Computed values

PET-MAD-S 1.6 (machine-learned potential) predicts that tetragonal NaBr2F [P4/mmm] has a cell volume per atom of 24 Å³/atom. PET-OMat-S (machine-learned potential) gives tetragonal lanthanum aluminum germanide (LaAlGe) [I41md] (+1.5% uniaxial strain along [110]) a cell volume per atom of 24 Å³/atom. Experiment gives unstrained LaAlGe (I41md) a volume of 23.23 Å³/atom (diffraction). DFT (PBEsol) gives AlH2F [P4/mmm] a cell volume per atom of 10 Å³/atom. DFT (r2SCAN) gives tetragonal ordered HfSn0.5Si0.25Ge0.25O4 [P-4m2] a cell volume per atom of 12 Å³/atom. DFT (LDA) predicts that In2GaSe2S2 [P3m1] (at 2 GPa) has a cell volume per atom of 24 Å³/atom. DFT (LDA) gives MgGaAlSe4 [I-4] (at 4 GPa) a cell volume per atom of 22 Å³/atom. PET-OMAD-S (machine-learned potential) predicts that hexagonal Ta2NbN3 [P-6] (+1% biaxial strain in the (10-10) plane) has a cell volume per atom of 11 Å³/atom. DFT (PBE) gives L10 PtFe [P4/mmm] a cell volume per atom of 14 Å³/atom. When it is measured, the volume is 13.70 Å³/atom (diffraction). DFT (PBE) gives rhombohedral Hf3Si3N8 [R3] a cell volume per atom of 12 Å³/atom. rev-vdW-DF2 predicts that tetragonal Cu2TlS2 [I4/mmm] has a cell volume per atom of 19 Å³/atom. Experiment gives Cu2TlS2 (I4/mmm) a volume of 19.09 Å³/atom (diffraction). PET-MAD-S 1.6 (machine-learned potential) predicts that hcp elemental lithium [P63/mmc] (+1% uniaxial strain along [11-20]) has a cell volume per atom of 21 Å³/atom. As measured, unstrained Li (P63/mmc) has a volume of 21.34 Å³/atom (78 K, diffraction). DFT (PBE) predicts that AgAl3 [P63/mmc] has a cell volume per atom of 18 Å³/atom. EAM (force field) gives fcc gold (+1.6% biaxial strain in the (001) plane) a cell volume per atom of 17 Å³/atom. When unstrained Au (Fm-3m) is measured, the volume is 16.96 Å³/atom (diffraction). SevenNet-0 (machine-learned potential) gives rhombohedral cesium dichloroiodate (CsICl2) [R-3m] (remark: doubtful: it relaxed to a cell whose proportions differ from the given one's by over 8%) a cell volume per atom of 39 Å³/atom. When CsICl2 (R-3m) is measured, the volume is 35.27 Å³/atom (diffraction). PET-OMat-S (machine-learned potential) predicts that trigonal CoPtFe [P3m1] has a cell volume per atom of 13 Å³/atom. rigid-ion Morse (force field) gives tetragonal ordered Ge0.5Si0.5O2 [P-421m] (+1.2% biaxial strain in the (100) plane) a cell volume per atom of 9 Å³/atom. PBE+U predicts that monoclinic Rb2K4V2O7 [Pc] has a cell volume per atom of 20 Å³/atom. DFT (r2SCAN) gives cubic ordered Sn0.25Si0.75C [P-43m] (-2.4% uniaxial strain along [111]) a cell volume per atom of 11 Å³/atom. DFT (PBE) gives monoclinic ordered Sc0.8In0.2N [C2/m] (+0.8% biaxial strain in the (001) plane) a cell volume per atom of 12 Å³/atom. SevenNet-0 (machine-learned potential) gives tetragonal CuZn4O5 [I-4m2] a cell volume per atom of 12 Å³/atom. DFT (LDA) gives rhombohedral ordered LiTa0.5Nb0.5O3 [R3] (+1.6% biaxial strain in the (0001) plane) a cell volume per atom of 10 Å³/atom. DFT (PBEsol) gives hexagonal Zr6NiTe2 [P-62m] (+1.2% biaxial strain in the (0001) plane) a cell volume per atom of 21 Å³/atom. DFT (PBE) predicts that B2 TiCo [Pm-3m] (-2.25% uniaxial strain along [111]) (remark: doubtful) has a cell volume per atom of 13 Å³/atom. SevenNet-0+D3(BJ) (machine-learned potential) gives tetragonal ordered Cd0.5Hg0.5Te [P-4m2] a cell volume per atom of 35 Å³/atom.